DFT results

B₂NAs (space group C2/m, No. 12), cell parameters taken from B₂NP by r2SCAN meta-GGA -> density of states N(E) averaged over approximately EF ± 0.2 eV 0.229 states/eV per atom
LaLiOS (space group P4/nmm) by CHGNet 0.3.0 (machine-learned potential) -> cell volume per atom 17.5 Å^3/atom
SnGeSi₆ (space group P4̄2m, No. 111), ε_[110] = +0.75%, uniaxial by PW91 -> cell volume per atom 22.6 Å^3/atom
Gd₂SCl₄ (space group C2/c, No. 15) by PBE+U -> cell volume per atom 24.4 Å^3/atom
CuAl2-type FeSn₂, ferromagnetic (001) planes stacked antiferromagnetically by DFT (PBEsol) -> magnetic moment 0.00 Bohr magnetons per atom
MnFe₃ (space group P4/mmm, No. 123), (110) biaxial strain, ε = +2% by SevenNet-l3i5 (machine-learned potential) (remark: doubtful: it relaxed to a cell whose proportions differ from the given one's by over 8%) -> elastic strain energy 1.485 meV/atom, average of the two in-plane principal stresses (tension taken as positive) 0.491 GPa
HfMoSe₅ (space group I4mm, No. 107), at p = 3 GPa by DFT (PBEsol) -> lattice parameter a 6.780 Å, c-axis length 11.02 Å, density 4.388 g/cm3, mean nearest-neighbour distance 2.355 Å, shortest Se nearest-neighbour distance 2.271 Å, longest Se bond length in the first coordination shell 2.482 Å
Sn₃N₄ (space group P31c, No. 159) by r2SCAN meta-GGA -> bulk modulus B 126 GPa [experiment: Sn3N4 (Fd-3m): bulk modulus 158 GPa (powder, high-pressure X-ray diffraction in argon)]
MgCd₃Zn₂O₆ (space group P3m1, No. 156) by r2SCAN meta-GGA -> cell volume per atom 14.0 Å^3/atom
Hf₄S₇Se (space group P3m1, No. 156), (0001) biaxial strain, ε = -2.25% by revPBE -> harmonic average of the effective mass of holes over crystal directions 0.322 mₑ
Ni₆GaSn (space group P6̄m2, No. 187) by SevenNet-l3i5 (machine-learned potential) -> lowest zone-centre optic mode frequency (negative when imaginary) 89.08 cm^-1
MoPt (space group P-6m2), -3% biaxial strain in the (0001) plane by WC -> cell volume per atom 14.5 Å^3/atom
WMoO₆ (space group Cmm2, No. 35), at p = 6 GPa by HSE06@PBE -> computed smallest direct gap 2.651 eV
zinc-blende BP (space group F4̄3m, No. 216) by PBE+D3(BJ) -> ΔHf -0.51 eV/atom [experiment: formation enthalpy -27.6 kcal/mol (cubic, 298 K)]
ZrNbO₄ (space group P2₁, No. 4) by DFT-LDA -> computed VBM–CBM gap 0.00 eV
Mn₆GaSn (space group P6̄m2, No. 187), ε_[0001] = -0.8%, uniaxial by MACE-MPA-0 (machine-learned potential) -> elastic strain energy 0.364 meV/atom, longitudinal stress in uniaxial tension (+) or compression (−) -1.091 GPa
AlGa₃O₆ (space group R3, No. 146) by r²SCAN+D3(BJ) -> harmonic average of the effective mass of holes over crystal directions 1.496 mₑ
SnVSe₄ (space group Pc, No. 7) by MACE-MPA-0 (machine-learned potential) -> cell volume per atom 23.6 Å^3/atom
AuAgCd₂ (space group Pmm2, No. 25) by DFT (PBEsol) -> lattice parameter a 3.135 Å, lattice parameter b 4.751 Å, c-axis length 4.875 Å, density 12.11 g/cm3, mean nearest-neighbour distance 2.874 Å
NiMn (space group P4/mmm, No. 123), ε_[001] = +0.75%, uniaxial by DFT (PBE) -> magnetic moment 0.00 Bohr magnetons per atom
tetragonal scheelite BiVO4 (space group I41/a) by SevenNet-l3i5 (machine-learned potential) -> cell volume per atom 13.2 Å^3/atom [experiment: BiVO4 (Pbcn): volume 13.44 Å³/atom (diffraction)]
Ga2TeSe (space group Fmmm) by MACE-MPA-0 (machine-learned potential) -> cell volume per atom 26.7 Å^3/atom
Ba₂TiVS₆ (space group P3̄m1, No. 164) by DFT-LDA -> cell volume per atom 20.6 Å^3/atom
Bi₂InGaO₆ (space group P6̄m2, No. 187) by DFT (PBE) -> ΔHf -1.39 eV/atom